Simulation summary

According to PBE, La2WMoN6 in Pmm2 (at 10 GPa) has a cell volume per atom of 12.6 A^3/atom.
At the MACE-MPA-0 (machine-learned potential) level, copper metasilicate in R32 shows a cell volume per atom of 9.0 A^3/atom. Experiment gives CuSiO3 (R-3) a volume of 15.50 Å³/atom (diffraction).